Simulation summary

Ag<sub>3</sub>Pd (space group Cmmm); PET-OMat-S (machine-learned potential) (remark: without LO-TO splitting); top zone-centre optical mode 178 1/cm
B2 cobalt monoaluminide (space group Pm-3m), under 1.5 GPa; MEAM (force field) (remark: without LO-TO splitting); top zone-centre optical mode 304 1/cm
PtSiV<sub>6</sub> (space group Pm-3), biaxial ε<sub>∥</sub> = -2.25%, (001) plane; DFT (PBE) (remark: without LO-TO splitting); top zone-centre optical mode 354 1/cm
Ga<sub>3</sub>SSe<sub>2</sub> (space group Cm); PET-OMAD-S+D3(BJ) (machine-learned potential) (remark: without LO-TO splitting); top zone-centre optical mode 338 1/cm
wurtzite indium mononitride (space group P6<sub>3</sub>mc), biaxial ε<sub>∥</sub> = +1%, (11-20) plane; PW91 (remark: without LO-TO splitting); top zone-centre optical mode 518 1/cm [observed: InN (F-43m): highest zone-centre phonon = 457 cm⁻¹ (film, Raman scattering)]
InN<sub>3</sub>Sc<sub>2</sub> (space group P-3m1); DFT (PBE) (remark: without LO-TO splitting); top zone-centre optical mode 601 1/cm
Al<sub>2</sub>As<sub>2</sub>GaP (space group P3m1), under uniaxial strain of +1% in the [0001] direction; DFT (PBEsol) (remark: without LO-TO splitting); top zone-centre optical mode 414 1/cm
Fe<sub>2</sub>O<sub>6</sub>SnSr (space group P4/mmm); PET-OMat-S (machine-learned potential) (remark: without LO-TO splitting); top zone-centre optical mode 561 1/cm
P (space group Cmce), +2.4% biaxial strain in the (010) plane; PBE+D4 (remark: without LO-TO splitting); top zone-centre optical mode 444 1/cm [observed: unstrained P (orthorhombic A17 black phosphorus, Cmce): highest zone-centre phonon = 467 cm⁻¹ (Raman)]
InO<sub>3</sub>Sc (space group R32); DFT (PBE) (remark: without LO-TO splitting); top zone-centre optical mode 592 1/cm
Li6PBi (space group P-6m2), -0.75% biaxial strain in the (0001) plane; PET-OMAD-S (machine-learned potential) (remark: without LO-TO splitting); top zone-centre optical mode 477 1/cm
B<sub>2</sub>InN<sub>3</sub> (space group P6<sub>3</sub>/mcm); DFT (LDA) (remark: without LO-TO splitting); top zone-centre optical mode 1193 1/cm